Computed values

trirutile cobalt antimonate by BEEF-vdW -> spin moment of Co 2.54 μB [expt.: ordered moment 3.3 μB (powder, for Co, neutron diffraction)]